Calculated properties

When F6LiRbZr (space group P312, no. 149) is calculated with PET-MAD-S 1.6 (machine-learned potential) (remark: without LO-TO splitting), the maximum zone-center phonon frequency (no LO-TO splitting) is 569 1/cm.
When HfPt6Si4 (space group P-6m2, no. 187) is calculated with PET-OMat-S (machine-learned potential), the Voigt–Reuss–Hill shear modulus is 43.81 GPa, the modulus of elasticity (Hill average) is 122.0 GPa, the elastic stiffness c11 is 244.8 GPa, the elastic stiffness c12 is 166.4 GPa, the elastic stiffness c13 is 149.8 GPa and the elastic stiffness c33 is 270.7 GPa.
Experimentally, Nb2Pt (P42/mnm) has a band gap of 0 eV (a metal, no gap). We ran HSE06 hybrid DFT on Nb2Pt (space group P4/nmm, no. 129) and found that its calculated energy band gap is 0.0 eV.
When Sc3PtGa5 (space group P-62m) is calculated with MS-B86bl, the mean atomic volume is 18 Å3/atom.
Measurements on unstrained Sr2CuO3 (Immm) find an optical gap of 1.5 eV (roughly, the absorption edge, at an unstated temperature). When Sr2CuO3 (space group Immm) (+2% biaxial strain in the (010) plane, other dimensions held) is calculated with DFT (PBEsol), the calculated energy band gap is 0.0 eV.
We ran DFT (PBEsol) on Ag2GePtSr (space group I4mm, no. 107) (remark: without LO-TO splitting) and found that its maximum zone-center phonon frequency (no LO-TO splitting) is 242 1/cm.
When AsGeLa2Pd2 (space group P-6m2, no. 187) (at 1 GPa) is calculated with HSEsol+SOC, the calculated energy band gap is 0.0 eV.
When InLaO3 (space group P63/mmc, no. 194) is calculated with r2SCAN meta-GGA, the a is 3.837 Å, the c-axis lattice parameter is 12.32 Å, the crystal density is 6.382 g/cm³ and the average distance from each atom to its closest neighbor is 2.173 Å.
We ran HSE06 hybrid DFT on HfRhP (space group P-62m) and found that its electronic DOS in a window of about ±0.2 eV centered on the Fermi energy is 0.268 states/eV per atom.
Experiment gives unstrained AlN (wurtzite, P63mc) a band gap of 6.2 eV (298 K). We ran revTPSS on wurtzite AlN (space group P63mc) (-0.75% biaxial strain in the (11-20) plane) and found that its calculated energy band gap is 4.2 eV.
When AgBaCuSr (space group F-43m, no. 216) is calculated with MS2, the formation energy per atom is 0.0 eV/atom.
We ran r2SCAN meta-GGA on CoSbZn (space group F-43m, no. 216) and found that its λep is 0.441 and its electronic MFP λe (T = 300 K) is 6.406 nm.